PdAu₅Ni₄ (Cmmm) / DFT-PBEsol / aggregate compressional wave velocity VP: 4.048 km/s / shear sound speed (polycrystalline): 1.758 km/s / Debye characteristic temperature from elastic data: 244.5 K
MnGa4 (Im-3m), +4.5% shear strain between [110] and [001] / v2-sregTM (remark: not the ground state) / magnetic moment per atom: 0.16 μ_B/atom
cubic perovskite SmNiO₃ / DFT-PBEsol / density ρ: 8.231 g cm⁻³ / mean nearest-neighbor separation: 2.019 Å / a: 3.729 Å / mean Ni-site bond distance (CN = 6): 1.865 Å
ZrCo2P2 (P-3m1) / DFT-HSE06 (remark: doubtful: it includes the strain energy of another functional's geometry) / E_form: -0.77 eV/atom
Ba₂RuZnO₆ (Fm3̄m) / SevenNet-0 (machine-learned potential) (remark: not the ground state) / lowest zone-centre optic mode frequency (negative when imaginary): 83.61 cm-1
CaAgGa₃ (I4̄m2) / DFT (LDA) / calculated E_gap: 0.00 eV
TaMn₂Ga (P4/mmm), +3.6% biaxial strain in the (001) plane, other dimensions held / vdW-DF-cx / density of states N(E) averaged over approximately EF ± 0.2 eV: 0.729 states/eV per atom / average electron speed at the Fermi level: 2.208 10⁵ m/s / spin polarisation of the electronic states near the Fermi level: -69.36 % / maximum atom-resolved spin moment: 1.295 Bohr magnetons
tetragonal ErOCl / DFT-HSE06 / magnetic moment per atom: 1.00 μ_B/atom
SrLa₂SnO₆ (R3), +1% biaxial strain in the (0001) plane / MACE-MPA-0 (machine-learned potential) / E(ε) − E(0): 2.219 meV atom⁻¹ / average in-plane stress (tensile positive): 2.171 GPa
Rb₂AuNiF₆ (Fm3̄m) / TASK / density of states N(E) averaged over approximately EF ± 0.2 eV: 0.162 states/eV per atom / spin polarisation of the electronic states near the Fermi level: 99.95 % / maximum atom-resolved spin moment: 1.495 Bohr magnetons
RhSbS (Pmn2₁), -1.5% uniaxial strain along [100] / PBEsol+DMFT / calculated E_gap: 0.00 eV
MoPd5 (Cmmm) / DFT-HSE06 / volume: 14.8 Å^3/atom
C₄H₁₀N₄O₂ (P1̄), at 2 GPa / r²SCAN+D3(BJ) / volume: 7.4 Å^3/atom; vs measured: C4H10N4O2 (P-1) at ambient pressure: volume = 8.77 Å³/atom (295 K, diffraction)
YPt₂B₂C (I4/mmm), +2% uniaxial strain along [001], other dimensions held / r²SCAN+SOC / density of states N(E) averaged over approximately EF ± 0.2 eV: 0.352 states/eV per atom / E(ε) − E(0): 5.995 meV atom⁻¹ / uniaxial tensile stress (negative in compression): 7.419 GPa
ordered AgCl₀.₅I₀.₂₅Br₀.₂₅ (I4̄) / DFT-PBEsol / volume: 28.3 Å^3/atom
Ru3Ag2Co2 (C2/m) / DFT-PBEsol / density of states N(E) averaged over approximately EF ± 0.2 eV: 1.166 states/eV per atom / spin polarisation of the electronic states near the Fermi level: -17.74 % / maximum atom-resolved spin moment: 1.345 Bohr magnetons